Simulation summary

[HSE12] δ′-NbN (space group P63/mmc): calculated band gap = 0.00 eV; vs experiment: NbN (Fm-3m): band gap = 0 eV (a metal, no gap)
[SevenNet-l3i5 (machine-learned potential)] Hf₄C₂AsS (space group #187): G_VRH = 78.83 GPa, Young's modulus E in the Hill approximation = 204.4 GPa, stiffness matrix element C11 = 268.8 GPa, stiffness matrix element C12 = 110.1 GPa, stiffness matrix element C13 = 128.1 GPa, stiffness matrix element C33 = 235.5 GPa
[WC] BaMgAg₂V₂O₈ (space group #147) (remark: doubtful: it includes the strain energy of another functional's geometry): formation energy from the elements = -2.27 eV atom⁻¹
[HSEsol] WCu4Al3 (space group P4/mmm): near-Fermi-level density of states (DOS, window half-width ≈ 0.2 eV) = 0.147 states/eV per atom
[r²SCAN] YSc₄Ir₅ (space group #123), neutral missing Sc atom (14-fold site), cell size N_atoms = 40: calculated HOMO-LUMO energy gap ΔE_HL = 0.000 eV
[HSE] Zr₂InN (space group #194), Zr-site W, doped with 25% tungsten: near-Fermi-level density of states (DOS, window half-width ≈ 0.4 eV) = 0.372 states/eV per atom
[LDA] Zn₃Al₃Ga₂ (space group #166): formation energy from the elements = 0.05 eV atom⁻¹
[r2SCAN+rVV10+SOC] VRh (space group #123): near-Fermi-level density of states (DOS, window half-width ≈ 0.4 eV) = 1.031 states/eV per atom
[GGA-PBEsol] KBH4 (space group P42/nmc), (100) surface, 11.6 Å film: electron affinity (EA) = 1.04 eV
[r²SCAN] Zn₂Cr₃AlSe₈ (space group #166), neutral Cu interstitial defect, cell size N_atoms = 28: largest atomic shift in the host crystal = 0.311 Å
[r²SCAN] InGa₆P₇ (space group #146), neutral missing P atom (site 3 of 3), cell size N_atoms = 28: total spin moment m_s of the cell = 1 μB, maximum local spin moment = 0.081 μB
[PET-MAD-S 1.6 (machine-learned potential)] LaRh₄In₆ (space group #121): G_VRH = 39.52 GPa, Young's modulus E in the Hill approximation = 105.3 GPa, stiffness matrix element C11 = 165.9 GPa, stiffness matrix element C12 = 63.96 GPa, stiffness matrix element C13 = 73.02 GPa, stiffness matrix element C33 = 188.6 GPa
[GGA-PBEsol] MgCdHg6Se8 (space group Amm2), neutral Se vacancy (next to 1 Cd and 3 Hg), 32-atom cell, from the pure elements: ΔE_f = 1.66 eV
[r²SCAN] MnPt3 (space group P63/mmc), (0001) surface, 11.2 Å film: surface energy per unit area = 1.61 J m-2
[r²SCAN] Cd₄SiGe₃P₄As₄ (space group #1): conduction-band effective mass = 0.07 m0
[GGA-PBEsol] YbHg (110) (space group #221), 13.0-Å-thick slab (remark: doubtful): near-Fermi-level density of states (DOS, window half-width ≈ 0.2 eV) = 1.987 states/eV per atom